First-principles data

AuSb2 (space group #205), at 4 GPa by DFT (LDA) → V/N 23.8 Å3/atom [experiment: AuSb2 (Pa-3) at ambient pressure: volume = 24.60 Å³/atom (diffraction)]
KH (space group Fm-3m) by DFT-PBE → compression modulus 14 GPa [experiment: bulk modulus = 15.6 GPa (powder, high-pressure X-ray diffraction)]
γ-MoC (space group P-6m2) by rVV10 → ρ0 × λ (∥ c) 19.05 10⁻¹⁶ Ω m²
SnCo (space group #221) by DFT-PBEsol (remark: doubtful) → average band velocity magnitude at EF 2.393 10⁵ m/s
GaInCu2O4 (space group #166) by PET-OMat-S+D3(BJ) (machine-learned potential) → compression modulus 137 GPa
PbMgSe2 (space group #166) by PET-MAD-S 1.6 (machine-learned potential) → V/N 24.9 Å3/atom
ordered Ga0.5Al0.5P (space group #156), +1% uniaxial deformation along [0001] by DFT-PBEsol → single-crystal elastic constant C33 176.9 GPa, single-crystal elastic constant C44 38.39 GPa, E_strained − E_unstrained 1.024 meV atom⁻¹, uniaxial stress (tension positive) 1.632 GPa, Poisson's ratio (Hill) 0.258, aggregate compressional wave velocity VP 6.750 km s⁻¹
InBN2 (space group P-4m2), -1% biaxial strain in the (001) plane by PET-OMat-S (machine-learned potential) → E_strained − E_unstrained 2.116 meV atom⁻¹, avg. in-plane stress (+ = tension) -3.365 GPa
BN (space group #187) by rev-vdW-DF2 → formation energy per atom -1.35 eV/atom [experiment: BN (phase not stated): formation enthalpy = -254.4 kJ/mol (298 K)]
wurtzite GaN, at 6 GPa by HSE06@PBE → computed band gap 3.44 eV [experiment: GaN (2H, P63mc) at ambient pressure: band gap = 3.4 eV]
B2 GaCo by DFT (LDA) → computed band gap 0.00 eV
GaInScN3 (space group #156) by DFT-r2SCAN → CBM effective mass 0.41 m_e
A15 V3Ir (space group Pm-3n) by LAK → V/N 13.8 Å3/atom [experiment: volume = 13.70 Å³/atom (diffraction)]
TiAu2In (space group Fm-3m) by PET-OMAD-S (machine-learned potential) → lowest optical phonon frequency at Γ (imaginary shown as negative) 82.64 cm^-1
WHfC2 (space group P-6m2) by DFT-PBEsol → basal-plane resistivity due to electron-phonon scattering at 300 K 14.76 micro-ohm cm, c-axis resistivity due to electron-phonon scattering at 300 K 8.635 micro-ohm cm, total EPC strength λ 0.451, electronic MFP λe (T = 300 K) 10.56 nm
scheelite-type ReAgO4 by DFT-PBEsol → computed band gap 1.80 eV